Calculated properties

formula & symmetry & case & method & remark & result & experimental value \\
\hline
C1 Ge1 Si4 & P3m1, No. 156 & - & PET-OMAD-S (machine-learned potential) & - & Hill shear modulus 57.32 GPa; aggregate Young's modulus Y (VRH) 144.6 GPa; elastic modulus C11 166.1 GPa; elastic modulus C12 52.45 GPa; elastic modulus C13 60.94 GPa; elastic modulus C33 242.7 GPa & - \\
rock-salt MgO & - & - & GGA-PBEsol & - & cell volume per atom 9.3 Å^3/atom & volume 9.35 Å³/atom (300 K, diffraction) \\
Ge1 Mn1 Pd1 & P-62m, No. 189 & (10-10)-oriented surface, slab thickness = 16.2 Å & GGA-PBEsol & - & density of states within about 0.2 eV of the Fermi energy 0.421 states/eV per atom; spin polarization near EF -30.47 %; maximum spin magnetic moment on a single atom 3.504 μB & - \\
Ag1 P2 S6 Sc1 & P-31c, No. 163 & sheet, number of layers: 1 & HSE & - & E_vac − E_VBM 6.79 eV & - \\
Ge3 S2 Se1 Sn3 Te3 & Cm, No. 8 & (010)-oriented surface, slab thickness = 12.4 Å & GGA-PBEsol & - & E_vac − E_CBM 4.06 eV & - \\
Mg2Ni3Ga & R-3m & neutral Ga vacancy, 24-atom cell & r²SCAN & - & density of states within about 0.4 eV of the Fermi energy 0.640 states/eV per atom & - \\
Au & Fm-3m, No. 225 & (111)-oriented surface, slab thickness = 11.8 Å & PET-MAD-S 1.6 (machine-learned potential) & - & surface energy 0.83 J m-2 & Au (Fm-3m): mean surface energy 1.4 J/m² (solid-vapor) \\
Al1 C1 Nb1 Ti1 & P-6m2, No. 187 & substitutional N on the C site (NC), 25% N substitution & DFT-LDA & - & density of states within about 0.4 eV of the Fermi energy 0.379 states/eV per atom & - \\
HfCoNiSi2 & C2/m & Zn substituting for Co, 1 in 6 & r²SCAN & doubtful & net spin magnetic moment per cell 4.289 μB & - \\
B6 N1 P5 & Cm, No. 8 & neutral B vacancy (VB) (site 2 of 4), 36-site supercell & r²SCAN & - & maximum displacement of a host atom from its unrelaxed position 0.337 Å & - \\
NaZnP & P4/nmm & Li substituting for Zn, under +3% of biaxial strain in the (001) plane, 1 in 8 & GGA-PBE & - & unit-cell parameter a 4.190 Å; lattice parameter c 6.786 Å; mean dopant-site bond length (CN = 4) 2.563 Å; change in cell volume per atom -0.089 % & - \\
Sb2 Sn1 Te4 & R-3m, No. 166 & sheet, number of layers: 1 & r2SCAN+rVV10 & - & cleavage energy Ecl 0.33 J m-2 & - \\
Ag1 Cu6 & C2/m, No. 12 & - & PET-OMAD-S (machine-learned potential) & - & Hill shear modulus 44.01 GPa; aggregate Young's modulus Y (VRH) 120.1 GPa; Poisson's ratio (Hill) 0.364; polycrystalline P-wave velocity 4.636 km/s; polycrystalline transverse sound velocity 2.144 km/s; Debye temperature from elastic constants 313.0 K & - \\
C1 Cr2 N1 Nb2 & P21/m, No. 11 & (010)-oriented surface, slab thickness = 6.1 Å & GGA-PBEsol & doubtful & avg. NN distance rNN 2.002 Å; slab thickness d between the centres of the outermost atoms 4.653 Å & - \\
Ga1 Li1 S2 & Pna21, No. 33 & (100)-oriented surface, slab thickness = 6.5 Å & PBE0@PBE & - & theoretical band gap 4.33 eV & bulk Ga1 Li1 S2 (Pna21): band gap 4.15 eV \\
alpha-quartz SiO2 & P3221 & (0001) surface, 9.1 Å film & GGA-PBEsol & - & E_vac − E_CBM 4.69 eV & SiO2 (amorphous): electron affinity 0.9 eV (300 K, approximate) \\
TaW3 & Cmmm & (010) surface, 6.8 Å film & GGA-PBEsol & - & E_vac − EF 4.94 eV & - \\
Cl1 Zr1 & R-3m, No. 166 & - & PBE+D3(BJ) & - & cell volume per atom 22.2 Å^3/atom & volume 22.37 Å³/atom (diffraction) \\
Cu1 Ir1 & R-3m, No. 166 & - & GGA-PBE & - & density of states within about 0.4 eV of the Fermi energy 0.979 states/eV per atom & - \\
Mo4 Ta1 & - & (0001) film, ~14 Å thick ({111} of the parent cubic lattice), outermost Mo replaced by Nb & GGA-PBEsol & - & E_vac − EF 3.57 eV & - \\
alpha-AlH3 & - & (11-20)-oriented surface, slab thickness = 4.5 Å & HSE06@PBE & - & E_vac − E_VBM 7.09 eV & - \\
Ge1 Zn3 & I4/mmm, No. 139 & (100)-oriented surface, slab thickness = 6.0 Å & r²SCAN & - & E_vac − EF 4.55 eV & - \\
Sb4 Se3 Te3 & C2/m, No. 12 & - & PET-OMat-S+D3(BJ) (machine-learned potential) & - & bulk modulus B0 39 GPa & - \\
full-Heusler Co2ZrGa & Fm-3m & - & r²SCAN & - & net spin moment 0.25 μB per atom & - \\
CuGaI3Br & Cm & - & PET-OMAD-S (machine-learned potential) & doubtful: it includes the strain energy of another functional's geometry & ΔEf -0.46 eV per atom & - \\
Cd1 Mg1 O8 W2 & P2, No. 3 & - & GGA-PBE & - & unit-cell parameter a 4.898 Å; lattice constant b 5.885 Å; lattice parameter c 5.056 Å; theoretical density 7.208 g cm⁻³; avg. NN distance rNN 1.902 Å; conventional unit-cell parameter β 91.13 deg & - \\
ZrSnSe4 & P2/m & - & GGA-PBE & doubtful: it includes the strain energy of another functional's geometry & ΔEf -0.78 eV per atom & - \\
Ag2 Sc1 & I4/mmm, No. 139 & (100)-oriented surface, slab thickness = 7.1 Å & GGA-PBE & - & avg. NN distance rNN 2.856 Å; slab thickness d between the centres of the outermost atoms 5.301 Å; shortest interatomic distance 2.831 Å & - \\
Nb1 S2 Se2 W1 & Cm, No. 8 & sheet, number of layers: 1 & DFT-LDA & - & density of states within about 0.2 eV of the Fermi energy 0.656 states/eV per atom & - \\
Cd2 Hg2 S3 Se1 & P3m1, No. 156 & (11-20)-oriented surface, slab thickness = 6.4 Å & GGA-PBEsol & - & E_vac − E_VBM 5.95 eV & - \\
Al1 In1 P2 & P-4m2, No. 115 & neutral In vacancy (VIn), 32-site supercell & mBJ & - & theoretical maximum gap around the Fermi energy 1.551 eV; theoretical HOMO-LUMO gap 0.000 eV & In0.5Al0.5P (zincblende random alloy, F-43m): smallest direct gap 2.6 eV (film, low-temperature optical absorption) \\
Hf1 O4 Si1 & F-43m, No. 216 & substitutional B on the Si site (BSi), 1 of 4 replaced & GGA-PBE & - & net spin magnetic moment per cell 1 μB; maximum spin magnetic moment on a single atom 0.171 μB & - \\